Simulation summary

| Compound | Symmetry | Case | Functional | Atomic volume [Å³ per atom] | lab value |
|---|---|---|---|---|---|
| LaTiTaN₄ | P2₁/c | - | r²SCAN | 12.4 | - |
| ScRuSn2 | Cmcm | - | r²SCAN | 23.8 | - |
| Ga3AlN4 | I-42m | - | HSE06 | 11.1 | - |
| Sn₃NbTe₅ | P1̄ | - | r²SCAN+rVV10 | 30.3 | - |
| VPt₂Al₃ | P3̄m1 | - | r²SCAN | 15.4 | - |
| Nb₇Ge | P4/mmm | no spin | r²SCAN | 17.6 | - |
| Co₂In₂Si₃ | P3̄m1 | - | r²SCAN | 16.1 | - |
| SbB₂O₃F₃ | C2 | - | r²SCAN+rVV10 | 12.3 | - |
| Pd3Sn2Se2 | R-3m | - | r²SCAN+rVV10 | 20.0 | - |
| ZnNiSb₂O₅ | P2₁/c | - | r²SCAN+U+rVV10 | 14.7 | - |
| Cr₄Si₃ | Cmcm | - | r²SCAN | 12.9 | - |
| La₂WN₄ | Aea2 | no spin | r²SCAN | 14.6 | - |
| Ga₇Ge₂ | Fmm2 | - | r²SCAN | 20.3 | - |
| Cu₅O₄F | C2/c | - | r²SCAN | 11.0 | - |
| Ni₂NbSi | I4/mmm | - | r²SCAN | 13.1 | - |
| Sr₂ZnGeS₅ | Pca2₁ | - | r²SCAN | 23.9 | - |
| LaAlO3 | R-3 | - | r²SCAN | 12.5 | LaAlO3 (Pm-3m): volume 11.08 Å³/atom (diffraction) |
| Ga₈C | C2 | - | r²SCAN | 18.3 | - |
| Sr₂MgAlN₃ | Pc | - | r²SCAN | 14.9 | - |
| Sc2GeTe | R-3m | - | r²SCAN | 23.4 | - |
| BiIn₃Te₆ | Pnma | - | r²SCAN+rVV10 | 35.7 | - |
| Nb5B3 | Cmmm | - | r²SCAN | 13.2 | - |
| Bi₃GaSe₆ | Pnma | - | r²SCAN+rVV10 | 28.3 | - |
| BaVO(H₂PO₄)(PO₄)·H₂O | P2₁/c | - | r²SCAN+U | 10.8 | - |